Calculated properties

Formula & Space group & Case & Functional & Remark & Result & experiment \\
\hline
GaPbO3 & P-31m & - & PBEsol & - & formation energy -1.31 eV per atom & - \\
SnI2 & R-3m & on the lattice of PbI2 & evGW0@r2SCAN & - & theoretical energy band gap 2.85 eV & SnI2 (C2/m): optical gap = 2.57 eV (the direct exciton band, at 13 K, by polarised reflectivity, on a single crystal) \\
RuCo2Ag & P3m1 & at 3 GPa & PBEsol+DMFT & - & maximum long-time d-shell magnetic moment in the paramagnetic phase 1.063 μB; maximum instantaneous local moment of a d shell 1.715 μB; m*/m_band 2.377 & - \\
Ba2InGaO5 & Ima2 & - & r2SCAN & doubtful & formation energy -2.47 eV per atom & - \\
CaNi2InZn2 & P-3m1 & on the lattice of CaNi2AgZn2 & HSE06 & - & theoretical energy band gap 0.00 eV & - \\
Mg3In2 & P-3m1 & - & HSE06 & doubtful & D(E) averaged from about 0.2 eV below to about 0.2 eV above EF 0.347 states/eV per atom & - \\
gamma-CuBr & - & - & AM05 & - & volume per atom 22.0 Å^3/atom & volume = 23.03 Å³/atom (diffraction) \\
Cs2CaCl4 & I4/mmm & - & HSE06 & - & formation energy -2.35 eV per atom & - \\
CsRbNa2S2 & P4mm & - & r2SCAN & - & one-third of the trace of the high-frequency dielectric tensor 3.434; directionally averaged long-wavelength refractive index 1.853; ne − no 0.005 & - \\
Hf2N2S & P-3m1 & +0.75% uniaxial strain along [0001] & r2SCAN & - & unit-cell parameter a 3.563 angstrom; c-axis length 6.448 angstrom; crystallographic density Dx 9.767 g/cm3; mean nearest-neighbour distance 2.246 angstrom; shortest center-to-vertex distance in the S coordination polyhedron 2.811 angstrom; longest S–neighbour distance in the first coordination sphere 3.133 angstrom & - \\
In2GaP2As & P3m1 & - & PBEsol & - & volume per atom 24.5 Å^3/atom & - \\
Ag2CdGeSe3Te & Cm & -0.8% biaxial strain in the (010) plane & PET-OMat-S (machine-learned potential) & - & strain energy Es 0.677 meV per atom; average in-plane stress (tensile positive) -0.480 GPa & - \\
PtSeSO8 & Cm & -1.6% biaxial strain in the (010) plane & PET-OMat-S+D3(BJ) (machine-learned potential) & - & strain energy Es 1.149 meV per atom; average in-plane stress (tensile positive) -0.787 GPa & - \\
Cs3AgO2 & Ibam & - & PBEsol & doubtful & directional harmonic mean hole mass ⟨1/mh*⟩⁻¹ 2.517 m_e & - \\
BiSb & R3m & - & HSE06 & without LO-TO splitting & highest Γ-point phonon frequency 140 cm⁻¹ & - \\
NaAlAsH & P63mc & at 12 GPa & PBEsol & - & softest optical mode frequency at q = 0 (negative if unstable) 93.26 cm⁻¹; one-third of the trace of the high-frequency dielectric tensor 7.307; directionally averaged long-wavelength refractive index 2.703; ne − no -0.377 & - \\
Hf4CN3 & Pmmm & - & AM05 & - & theoretical energy band gap 0.00 eV & - \\
Ca2Co3Zn & R-3m & - & MACE-MPA-0 (machine-learned potential) & - & isotropic shear modulus μ (Hill approximation) 35.29 GPa; aggregate Young's modulus Y (VRH) 91.92 GPa; C11 140.6 GPa; C12 70.79 GPa; C13 40.29 GPa; C33 121.6 GPa & - \\
In3Sn2PbSb3 & R3 & - & HSE06 & - & theoretical energy band gap 0.00 eV & - \\
Ag4ICl3 & Pm-3m & - & vdW-DF3-opt2 & - & compression modulus 49 GPa & - \\
Pt2S3Se & Pm & - & rVV10 & - & volume per atom 19.8 Å^3/atom & - \\
NbIr3 & P63/mmc & on the lattice of WIr3 & r2SCAN & without LO-TO splitting & highest Γ-point phonon frequency 236 cm⁻¹ & - \\
Zr4PN3 & Pm-3m & - & PBEsol & - & volume per atom 13.4 Å^3/atom & - \\
ScY4N5 & I4/m & on the lattice of ScIn4N5 & HSE06 & - & softest optical mode frequency at q = 0 (negative if unstable) 163.6 cm⁻¹ & - \\